{"formula": "AlPrBaO4", "sg": "Cmcm", "xc": "HSE06", "maximum atom-resolved spin moment [μB]": 1.902}
{"formula": "CBr3F3Ge", "sg": "C2/m", "case": "pressure: 4 GPa", "xc": "r²SCAN+D3(BJ)", "V/N [Å³ per atom]": 19}
{"formula": "Sn2In2Ag5", "sg": "P-3m1", "case": "pressure: 0.5 GPa", "xc": "PBEsol", "lattice parameter a [angstrom]": 4.696, "lattice parameter c [angstrom]": 9.473, "ρ_calc [g cm⁻³]": 9.238, "average nearest-neighbor distance [angstrom]": 2.852, "average distance from the Ag site to its 6 nearest neighbors [angstrom]": 2.901}
{"formula": "ZrTi5", "sg": "Amm2", "xc": "PET-OMat-S (machine-learned potential)", "heat of formation [eV per atom]": 0.0}
{"formula": "InLuH4F2", "sg": "I4/mmm", "xc": "PBEsol", "V/N [Å³ per atom]": 17}
{"formula": "ReMoSe4", "case": "free-standing 2D crystal, uniaxial ε = +0.5% along the shortest lattice translation", "xc": "r²SCAN", "WF [eV]": 4.4}
{"formula": "AuSn4P2", "sg": "C2/m", "xc": "r²SCAN", "heat of formation [eV per atom]": 0.0}
{"formula": "TaF5", "sg": "P4/n", "xc": "r²SCAN+D3(BJ)", "V/N [Å³ per atom]": 13, "expt.": "TaF5 (C2/m): volume 14.23 Å³/atom (diffraction)"}